DFT results

SrCd4Ge3 (P4/mmm) by r2SCAN+D3(BJ) -> DOS near E_F (about ±0.2 eV) 0.194 states/eV per atom
BiIn₄ (P3̄m1, trigonal), +2.4% shear strain between [0001] and [11-20] by GGA-PBEsol -> DOS near E_F (about ±0.2 eV) 0.422 states/eV per atom, strain energy 0.644 meV atom⁻¹, σ_shear 0.296 GPa
In5P2As2Sb (C2) by TASK -> hole eff. mass (directional harmonic avg.) 0.134 m_0
Nb4Mo3Ru (Pmmm), +2% biaxial strain in the (001) plane by r2SCAN meta-GGA -> a-axis length 3.262 Å, cell parameter along the b axis 4.625 Å, cell parameter along the c axis 8.898 Å, density 9.408 g cm⁻³, average nearest-neighbor distance 2.750 Å, minimum first-shell distance around Nb 2.735 Å
F₃InK (R3, rhombohedral) by GGA-PBEsol -> single-crystal elastic constant C33 23.44 GPa, single-crystal elastic constant C44 11.14 GPa, Poisson's ratio (Voigt–Reuss–Hill average) 0.352, longitudinal sound velocity v_l (polycrystalline) 3.296 km s⁻¹, speed of sound (shear waves, polycrystal) 1.577 km s⁻¹, Debye temperature derived from elastic moduli 198.4 K
AlCl₆Ni (C2/m, monoclinic), +4.5% biaxial strain in the (100) plane by r2SCAN+rVV10 (remark: doubtful: the gap is so narrow that the bands may be crossed or inverted) -> calculated electronic band gap 0.07 eV
Ge₂Nb (I4/mmm, tetragonal), +0.75% biaxial strain in the (001) plane by DFT-LDA -> DOS near E_F (about ±0.2 eV) 0.330 states/eV per atom, Fermi-surface average of v_F 6.673 10⁵ m/s
MgZnSe2 (P-6m2), +3% uniaxial strain along [0001], other dimensions held by DFT-LDA (remark: without LO-TO splitting) -> highest-frequency Γ mode without LO–TO splitting 329 cm⁻¹
Ge₄NiOsY₂ (Amm2, orthorhombic) by r2SCAN meta-GGA -> Debye temperature derived from elastic moduli 224.4 K
LiLaO2 (R-3m) by MACE-MPA-0+D3(BJ) (machine-learned potential) -> E_form -2.87 eV per atom
Al₇Co₂Ru₂ (C2/m, monoclinic) by r2SCAN meta-GGA -> atomic volume 13.8 Å^3/atom
BaF₆NaV (P312, trigonal), -1% biaxial strain in the (0001) plane by DFT-LDA -> maximum site-projected spin moment 1.708 μB, strain energy 0.596 meV atom⁻¹, average in-plane normal stress (+ tensile, − compressive) -0.644 GPa
TiCoNi2Ge2 (P4mm) by HSE12s -> DOS near E_F (about ±0.2 eV) 0.262 states/eV per atom, electron spin polarization in an energy window around E_F -13.31 %, maximum site-projected spin moment 2.611 μB
In₃Sc₃Se₈Ti (R3̄m, rhombohedral) by MACE-MPA-0 (machine-learned potential) -> bulk modulus 31 GPa
LaNi2S4 (I41/a), spins alternating (110) planes by HSE06 hybrid DFT (remark: doubtful) -> atomic volume 19.5 Å^3/atom
Al₂Ga₃In₂P₇ (R3m, rhombohedral), +1.5% uniaxial strain along [1-100], other dimensions held by r2SCAN meta-GGA -> hole eff. mass (directional harmonic avg.) 0.317 m_0, strain energy 2.211 meV atom⁻¹, σ_uniaxial (tensile > 0) 2.214 GPa
C₄H₁₀NO₅Re (Pca2₁, orthorhombic), at 1.5 GPa by rVV10 (remark: doubtful) -> hole eff. mass (directional harmonic avg.) 5.696 m_0
La₂O₅Si (C2/c, monoclinic), -1.5% biaxial strain in the (001) plane by r2SCAN meta-GGA -> min. optical phonon freq. at Γ (imag. as negative) 36.93 cm⁻¹, direction-averaged optical dielectric constant 3.398, n_∞ (orientational average) 1.843 [lab value: unstrained La2O5Si (P21/c): refractive index = 1.875 (at 589 nm, greatest principal value)]
PdAgZnAl (P-43m) by AM05 (remark: doubtful: it includes the strain energy of another functional's geometry) -> E_form -0.42 eV per atom
AgCuGeS₃ (Cm, monoclinic), -1.5% biaxial strain in the (001) plane by HSEsol -> calculated E_g (direct) 0.667 eV
kyanite (Al₂O₅Si), +1% biaxial strain in the (001) plane by r2SCAN meta-GGA -> atomic volume 9.3 Å^3/atom [lab value: unstrained Al2O5Si (P-1): volume = 9.19 Å³/atom (diffraction)]
AlPtZr (P6̄2m, hexagonal) by r2SCAN meta-GGA -> atomic volume 17.7 Å^3/atom
HfMo₆N₈Zr (Fmmm, orthorhombic) by OFR2 -> DOS near E_F (about ±0.4 eV) 0.554 states/eV per atom
MoCoSi (Pnma) by r2SCAN-L -> DOS near E_F (about ±0.4 eV) 0.840 states/eV per atom
Al₂Ga₂S₅Se (C2, monoclinic) by mBEEF -> hole eff. mass (directional harmonic avg.) 0.691 m_0
In₅Ti₃ (Cmmm, orthorhombic) by r2SCAN+SOC -> E_form -0.18 eV per atom
Ag₃CuLiZn₄ (Imm2, orthorhombic) by HISS -> atomic volume 15.2 Å^3/atom
BiIn₂LaO₆ (Pmn2₁, orthorhombic) by PET-OMAD-S (machine-learned potential) -> atomic volume 13.9 Å^3/atom
GeI₂La₂ (R3̄m, rhombohedral), at 6 GPa by rev-vdW-DF2 -> a-axis length 4.261 Å, cell parameter along the c axis 30.53 Å, density 6.271 g cm⁻³, average nearest-neighbor distance 3.063 Å, minimum first-shell distance around I 3.192 Å, first-shell I bond distance (max.) 3.192 Å [lab value: GeI2La2 (3-layer polytype, R-3m) at ambient pressure: a = 4.465, c = 32.591 Å (diffraction)]
NiV₂ (I4/mmm, tetragonal) by PET-OMat-S (machine-learned potential) -> E_form -0.01 eV per atom
Al₃As₆In₄P (R3m, rhombohedral) by r2SCAN meta-GGA -> a-axis length 4.161 Å, cell parameter along the c axis 71.64 Å, density 4.733 g cm⁻³, average nearest-neighbor distance 2.510 Å
In2Zr2Se3S3 (Pm) by HSE06 hybrid DFT -> E_form -0.99 eV per atom